With DFT-LDA, we obtain for a neutral Ag vacancy (site 1 of 2) in AgH2SO5 (P-1) (36-atom cell) (remark: doubtful: the cells may be in different spin or electronic states, so their differences needn't come from the stated change) a theoretical widest gap near the Fermi level of 3.825 eV.
Calculations on TiSi3O8 (#143) with HSE06 hybrid DFT yield a theoretical widest gap near the Fermi level of 6.128 eV and a theoretical gap between filled and empty levels of 6.128 eV.
With DFT-LDA, we obtain for platinum-site bismuth (next to 3 Se and 3 Te) in a sheet of Pt3Se4Te2 (1 out of 9) (remark: doubtful: the moment doesn't fit the electron count, so bands are partly filled on this k-mesh) a theoretical widest gap near the Fermi level of 0.576 eV and a theoretical gap between filled and empty levels of 0.028 eV.
With HSE03, we obtain for a neutral missing zinc atom in ZnP2O4H4 (#51) (44 atoms per supercell) a theoretical widest gap near the Fermi level of 4.946 eV, a theoretical gap between filled and empty levels of 0.519 eV, a net spin moment of the cell of 2 μB and a largest spin moment on one atom of 0.437 μB.
With r2SCAN meta-GGA, we obtain for a neutral selenium antisite on the sulfur site (site 2 of 5) in a sheet of SnHf2S5Se (27 atoms per supercell) a theoretical widest gap near the Fermi level of 1.154 eV and a theoretical gap between filled and empty levels of 1.154 eV.
With HSE06 hybrid DFT, we obtain for Sn4PbTe5 (#12) a theoretical widest gap near the Fermi level of 0.282 eV and a theoretical gap between filled and empty levels of 0.282 eV.
Calculations on a neutral missing selenium atom in β-InSe (#194) (32 atoms per supercell) with HSE06+D3(BJ) yield a theoretical widest gap near the Fermi level of 0.836 eV and a theoretical gap between filled and empty levels of 0.836 eV. In experiments on InSe (P63/mmc), the band gap is 1.34 eV (as the energy of the lowest free exciton, at 17 K, by optical absorption, on a single crystal).
Calculations on scandium-site lead (site 3 of 4) in Al2GaSc4N7 (#8) (1 out of 12) with r2SCAN meta-GGA yield a theoretical widest gap near the Fermi level of 1.508 eV and a theoretical gap between filled and empty levels of 0.000 eV.
Calculations on a neutral missing zinc atom in ZnMgO2 (#186) (32 atoms per supercell) with PBE0 yield a theoretical widest gap near the Fermi level of 2.169 eV, a theoretical gap between filled and empty levels of 1.194 eV, a net spin moment of the cell of 2 μB and a largest spin moment on one atom of 0.511 μB. In the lab, Mg0.5Zn0.5O (alloy) shows a band gap of 4.5 eV (film).
Calculations on aluminum-site carbon in rhombohedral AlLaO3 (#167) (1 out of 8) with DFT (PBEsol) yield a theoretical widest gap near the Fermi level of 2.113 eV and a theoretical gap between filled and empty levels of 0.767 eV. Experimentally, undoped AlLaO3 (R-3c) has a band gap of 5.6 eV (single crystal, optical measurement).
With HISS, we obtain for Cd5MgTe6 (#146) a theoretical widest gap near the Fermi level of 2.159 eV and a theoretical gap between filled and empty levels of 2.159 eV.
With HSE12, we obtain for a neutral missing silicon atom (site 4 of 4) in Si2C3 (#8) (50 atoms per supercell) a theoretical widest gap near the Fermi level of 0.912 eV, a theoretical gap between filled and empty levels of 0.912 eV, a net spin moment of the cell of 2 μB and a largest spin moment on one atom of 0.386 μB.